Simulation summary

Compound & Symmetry & System & Theory & Remark & Result & experiment \\
\hline
ZrTiVN3 & P3m1 & - & DFT-PBEsol & - & near-Fermi-level density of states (DOS, window half-width ≈ 0.2 eV) 0.494 states/eV per atom & - \\
Al$_9$CdMnMo & P$\bar{6}$m2 & - & DFT-PBE & - & V/N 16.6 A^3/atom & - \\
BST50 (BaSrTi$_2$O$_6$) & R3m & +2% isotropic strain within the (0001) plane & r2SCAN+D3(BJ)-ATM & - & low-frequency dielectric constant 71.4 & unstrained Ba0.5Sr0.5TiO3 (alloy, Pm-3m): static permittivity = 1164 (dielectric measurement at 1 kHz) \\
C$_2$SiV & P6$_3$mc & - & SCAN & doubtful: it includes the strain energy of another functional's geometry & formation energy 0.01 eV atom⁻¹ & - \\
Cu$_2$GePbS$_4$ & I$\bar{4}$ & -2.4% isotropic strain within the (001) plane & PET-MAD-S 1.6 (machine-learned potential) & - & strain energy per atom 3.831 meV/atom; mean in-plane stress (negative in compression) -1.209 GPa & - \\
spinel cadmium aluminate & - & +1.6% [001] uniaxial strain & DFT (LDA) & - & V/N 10.3 A^3/atom & - \\
Cd2HgTe3 & I-4m2 & -1.6% biaxial strain in the (001) plane & DFT-PBEsol & - & strain energy per atom 2.413 meV/atom; mean in-plane stress (negative in compression) -0.668 GPa & - \\
TiBiFe2O6 & R3 & -1.6% uniaxial strain along [0001] & DFT-PBEsol & - & cell length a 5.294 Å; length of lattice vector c 13.83 Å; density 6.894 g/cm^3; average nearest-neighbour interatomic distance 1.986 Å; d$_{min}$(Fe–first shell) 1.952 Å; first-shell Fe bond distance (max.) 2.149 Å & - \\
CdNiTe$_4$Ti & - & 2D sheet, under an in-plane biaxial strain of +1% & WC & - & net spin moment 0.00 μB/atom & - \\
CrS$_2$Se$_2$Ta & P3m1 & - & rev-vdW-DF2 & - & cell length a 3.265 Å; length of lattice vector c 12.36 Å; density 6.625 g/cm^3; average nearest-neighbour interatomic distance 2.436 Å; d$_{min}$(Cr–first shell) 2.336 Å; first-shell Cr bond distance (max.) 2.458 Å & - \\
Al$_2$CoIr & Fm$\bar{3}$m & - & PET-OMat-S (machine-learned potential) & - & formation energy -0.79 eV atom⁻¹ & - \\
CuOTl & Cmme & - & DFT-PBEsol & - & density 8.308 g/cm^3; average nearest-neighbour interatomic distance 2.048 Å; cell length a 6.849 Å; average distance from the Tl site to its 2 nearest neighbors 2.582 Å & - \\
C$_5$GeSn$_6$ & P3m1 & - & r2SCAN+rVV10 & - & near-Fermi-level density of states (DOS, window half-width ≈ 0.4 eV) 0.117 states/eV per atom & - \\
Al$_3$N$_2$P & P3m1 & - & PET-OMat-S (machine-learned potential) & - & elastic stiffness coefficient c$_{44}$ 69.91 GPa; Voigt-Reuss-Hill Poisson ratio ν$_{VRH}$ 0.255; H$_V$ (empirical estimate) 11.36 GPa; polycrystalline longitudinal elastic wave velocity v$_l$ 8.908 km s⁻¹; polycrystalline shear wave velocity 5.109 km s⁻¹; θ$_D$^el 710.8 K & - \\
CaHfLiNbO$_6$ & F$\bar{4}$3m & - & MACE-MPA-0 (machine-learned potential) & - & lowest optical-branch frequency at the BZ center (negative for an imaginary mode) -244.6 cm⁻¹ & - \\
CGe$_7$ & P3m1 & - & PET-MAD-S 1.6 (machine-learned potential) & - & V/N 20.1 A^3/atom & - \\
AlGaN$_2$ & P3m1 & ordering with P3m1 symmetry, 38% of pairs unlike & DFT (LDA) & doubtful: it includes the strain energy of another functional's geometry & formation energy -1.43 eV atom⁻¹ & - \\
FeCoF4 & Cmmm & - & HSEsol & - & largest local magnetic moment (spin contribution) 3.724 Bohr magnetons & - \\
BClN$_2$Sn & I$\bar{4}$m2 & - & vdW-DF-cx & - & V/N 13.8 A^3/atom & - \\
F$_4$MgRb$_2$ & I4/mmm & in the K$_2$MgF$_4$ lattice & HSE06@PBE & - & calculated E$_g$ 9.28 eV & - \\
Al$_6$N$_5$P & P3m1 & - & AM05 & - & near-Fermi-level density of states (DOS, window half-width ≈ 0.4 eV) 0.089 states/eV per atom & - \\
LiPt$_2$Zr & Fm$\bar{3}$m & - & PET-OMAD-S (machine-learned potential) & - & V/N 15.9 A^3/atom & - \\
MoNiSi$_2$ & P2$_1$ & - & WC & - & near-Fermi-level density of states (DOS, window half-width ≈ 0.2 eV) 0.396 states/eV per atom & - \\
MgS$_3$SeZn$_3$ & R3m & - & PET-OMat-S (machine-learned potential) & - & formation energy -0.93 eV atom⁻¹ & - \\
Fe2CoNi & P4/mmm & - & PET-OMat-S (machine-learned potential) & - & elastic stiffness coefficient c$_{11}$ 144.3 GPa; elastic stiffness coefficient c$_{12}$ 166.1 GPa; elastic stiffness coefficient c$_{13}$ 110.7 GPa; elastic stiffness coefficient c$_{33}$ 222.7 GPa; elastic stiffness coefficient c$_{44}$ 98.05 GPa & - \\
Al$_6$O$_{12}$W & R$\bar{3}$ & - & DFT (LDA) & - & calculated E$_g$ 3.07 eV & - \\
CoNiSi$_4$ & P4/mmm & under uniaxial strain of -2.25% in the [100] direction, other dimensions fixed & DFT-PBE & - & near-Fermi-level density of states (DOS, window half-width ≈ 0.2 eV) 0.190 states/eV per atom; strain energy per atom 6.174 meV/atom; σ (uniaxial, tension positive) -6.638 GPa & - \\
GaAlP2 & Cm & +2.4% uniaxial strain along [010], other dimensions held & PBEsol+D3(BJ) & doubtful & electron effective mass 0.33 m0 & - \\
hafnium germanate (HfGeO$_4$) & Pmn2$_1$ & at 20 gigapascals & optB88-vdW & - & calculated E$_g$ 2.91 eV & - \\
InGaSb2 & P3m1 & - & PBE+D3(BJ) & - & formation energy -0.05 eV atom⁻¹ & - \\
Al$_{12}$As$_9$P$_2$Sb & Pm & +2.4% isotropic strain within the (010) plane & HSEsol & doubtful: it includes the strain energy of another functional's geometry & strain energy per atom 31.40 meV/atom & - \\
AlN$_3$Ti$_4$ & P6$_3$/mmc & - & PET-MAD-S 1.6 (machine-learned potential) & - & V/N 11.3 A^3/atom & volume = 11.33 Å³/atom (diffraction) \\